Calculations on Th3C2N3 (space group No. 8) with GGA-PBE yield a mean atomic volume of 16.7 Å³ per atom.
When ReO2 (Pbcn) is measured, the formation enthalpy is -445.2 kJ/mol (at 298 K, by a solid-electrolyte electrochemical cell). With r²SCAN, we obtain for beta-ReO2 (no spin) an E_form of -1.64 eV atom⁻¹.
Experimentally, RbAuBr4 (P21/c) has a volume of 33.87 Å³/atom (diffraction). With r2SCAN+rVV10, we obtain for RbAuBr4 (space group P21/c) a mean atomic volume of 32.6 Å³ per atom.
Calculations on K5Sc3Mo2S10 (space group C2/m) with r²SCAN yield a mean atomic volume of 22.3 Å³ per atom.
With GGA-PBE, we obtain for TiV (space group No. 221) a ρ of 5.19 g/cm^3, an energy above the lowest-energy combination of other phases of 74 meV/atom, a crystal binding energy relative to isolated atoms of 5.26 eV atom⁻¹ and a density of states at the Fermi energy of 1.60 per eV per atom.
With r2SCAN+U, we obtain for FeAsO4 (space group No. 14) a bulk modulus of 217 GPa.
With GGA-PBE, we obtain for VBe12 (space group No. 139) a largest atom-resolved magnetic moment of 0.47 Bohr magnetons, a magnetic polarization J of 0.00 T, a magnitude of the spin polarisation of the Fermi-level density of states of 0.0 % and an energy of the lowest non-ferromagnetic order relative to the ferromagnetic state of -5 meV per magnetic atom.
With r²SCAN, we obtain for Sr4CuZnW2O12 (space group No. 83) a ρ of 6.95 g/cm^3, an energy above the lowest-energy combination of other phases of 15 meV/atom and a crystal binding energy relative to isolated atoms of 5.73 eV atom⁻¹.